DFT results

Ca4Ru4BC3 [I4mm] by DFT (PBEsol) -> formation energy -0.04 eV per atom
Sr6AgIn [C2/m], neutral Sr vacancy (13-fold site), 32-atom cell, from the pure elements by DFT (PBEsol) -> formation energy 1.64 eV
ordered Si0.5Ge0.5 (0 0 1) surface [P4_122, #91], 12.5 Å film, hydrogen-capped by HISS -> electron affinity 3.46 eV
RhPt5 (1 1 0) surface [P4/mmm, #123], 5.8 Å film by HSE06 hybrid DFT -> computed band gap 0.00 eV
LiSnBr3, neutral Sn vacancy in a sheet, 20-atom cell, from the pure elements by DFT-LDA (remark: doubtful: it includes the strain energy of another functional's geometry) -> formation energy 2.04 eV
CuAuO2 (10-10) surface [P6_3/mmc, #194], 5.2 Å film by HISS (remark: doubtful: this k-mesh is coarse for a metal) -> work function 6.58 eV
ZnO [I4/m], (110) surface, 11.6 Å film by vdW-DF2 -> electron affinity 4.92 eV; vs expt.: ZnO (wurtzite, P63mc): electron affinity = 4.35 eV
Mn2Co2Ni2Au2N [Fmmm] by SevenNet-l3i5 (machine-learned potential) -> transverse speed of sound in a polycrystal 1.513 km/s, elastic Debye temperature 219.8 K
U2W (1 0 0) surface [I4/mmm, #139], 6.8 Å film by HSE06 hybrid DFT -> density of states within about 0.2 eV of the Fermi level 1.372 states/eV per atom
VW8 [I4/mmm], (100) surface, 14.1 Å film by DFT (PBEsol) -> work function 4.33 eV
Ti5Al2N3 [R-3m], neutral Al-on-Ti antisite (site 2 of 3), 40-atom cell by DFT-LDA -> density of states within about 0.4 eV of the Fermi level 0.453 states/eV per atom
Ag5Au3Sn [Imm2] by DFT (PBEsol) -> density of states within about 0.4 eV of the Fermi level 0.281 states/eV per atom, energy of mixing from Ag8Sn and Au8Sn in the I4/mmm structure -44.18 meV/atom
Cd3S2Te [P3m1, #156] by r2SCAN+rVV10 -> computed widest gap near the Fermi level 0.293 eV, computed gap between filled and empty levels 0.293 eV
MgCdTe2 [Pmn21] by HISS -> computed smallest direct gap 2.661 eV
Cs2KRbCa4Bi4 [I4mm, #107] by HSE06 hybrid DFT -> elastic Debye temperature 131.4 K
BaGaSbF (1 0 0) surface [P4/nmm, #129], 4.8 Å film by r2SCAN+D3(BJ)-ATM+SOC -> work function 3.60 eV
C15 ScAl2, silicon at the aluminum position, 1 in 16 by r2SCAN meta-GGA -> substitution energy -0.01 eV
ordered In0.375Ga0.625N [Cm, #8], zinc at the indium position (site 2 of 3), 1 in 6 by r2SCAN meta-GGA -> lattice constant a 10.74 Å, lattice constant b 6.560 Å, lattice constant c 5.734 Å, mean distance from the doped site to its 4 nearest neighbours 2.036 Å, change in volume per atom -1.686 %
In2Al5P2As5 [Cm, #8], neutral phosphorus vacancy (next to 4 Al), 42-atom cell by DFT-LDA (remark: doubtful) -> net spin moment of the cell 0.493 μB, largest spin moment on one atom 0.033 μB
Ti2PtAgAl2 (11-20) surface [P-6m2, #187], 8.8 Å film by HSE03 (remark: doubtful: it includes the strain energy of another functional's geometry) -> surface energy 1.73 J/m²
chalcopyrite silver aluminium diselenide [I-42d, #122], antimony at the selenium position, 1 in 16 by DFT-LDA (remark: doubtful: it includes the strain energy of another functional's geometry) -> substitution energy 2.13 eV
Ti3MoNi2 [P4/mmm, #123], neutral titanium vacancy (next to 4 Mo, 4 Ni and 6 Ti), 24-atom cell, from the pure elements by DFT-LDA (remark: doubtful: it includes the strain energy of another functional's geometry) -> formation energy 3.40 eV
Ti3CrN4 (11-20) surface [R-3m, #166], 7.4 Å film by HSE06 hybrid DFT -> computed band gap 0.00 eV
hexagonal pentatitanium trisilicide, carbon at the silicon position, 1 in 12 by HSE06 hybrid DFT -> substitution energy 2.08 eV
MgInBr3 [Pnma, #62] by HSE06 hybrid DFT -> volume 30.5 Å³ per atom; vs expt.: volume = 28.69 Å³/atom (diffraction)
WNi7 [P-6m2], neutral Ni vacancy (site 3 of 3), 24-atom cell by r2SCAN+SOC (remark: doubtful: the average over energy may be far from the value at the Fermi level itself, and can even change the other way) -> density of states within about 0.4 eV of the Fermi level 1.244 states/eV per atom
Nb2Sn3 [Cmce] by HSE06 hybrid DFT (remark: doubtful: it includes the strain energy of another functional's geometry) -> formation energy -0.16 eV per atom
Ti3NbCo8 [Cm] by HSE06 hybrid DFT -> density of states within about 0.4 eV of the Fermi level 0.898 states/eV per atom
Pt5Al (1 1 0) surface [P4/mmm, #123], 9.8 Å film by mBEEF -> work function 5.50 eV
RbKAg2Cl6 [P-1, #2] by BEEF-vdW -> volume 32.3 Å³ per atom
HfZr4Zn (1 0 1) surface [P4/mmm, #123], 12.2 Å film by HSE06 hybrid DFT (remark: doubtful: it includes the strain energy of another functional's geometry) -> surface energy 1.82 J/m²
Ti2Ni3Cu [P-3m1] by DFT (PBEsol) -> elastic constant C33 291.1 GPa, elastic constant C44 26.37 GPa, Poisson's ratio (Hill average) 0.389, longitudinal speed of sound in a polycrystal 5.651 km/s, transverse speed of sound in a polycrystal 2.414 km/s, elastic Debye temperature 352.6 K